Simulation summary

WMoSc2Mg2O8 (#12), at 10 GPa by PBEsol (remark: not the ground state) → net magnetic moment μ 0.0 μ_B/atom
PbNi3 (#221), on the lattice of Pt3Pb by PBEsol → net magnetic moment μ 0.0 μ_B/atom
Cu2Sb-type manganese aluminum germanide, +2% uniaxial strain along [001] by r2SCAN → net magnetic moment μ 0.8 μ_B/atom; vs observed: unstrained MnAlGe (Cu2Sb type, P4/nmm): saturation moment per atom 0.567 μB
Au3Fe (#139) by r2SCAN → net magnetic moment μ 0.9 μ_B/atom; vs observed: Au3Fe (alloy, Fm-3m): saturation moment per atom 0.725 μB
Co3NiCu2Sn2 (Fmmm) by PBEsol → net magnetic moment μ 0.2 μ_B/atom
FeSc2KO6 (#148), on the lattice of KLa2FeO6 by TPSSh → net magnetic moment μ 0.3 μ_B/atom
GeCrTe3 (R-3) by TM → net magnetic moment μ 0.6 μ_B/atom; vs observed: net moment 0.6 μB/atom (roughly, at 2 K, by SQUID magnetometry, on a single crystal)
VFeCoSi (F-43m) by r2SCAN → net magnetic moment μ 0.5 μ_B/atom; vs observed: VFeCoSi (alloy, Fm-3m): saturation moment per atom 0.525 μB (film, 10 K, saturation magnetisation)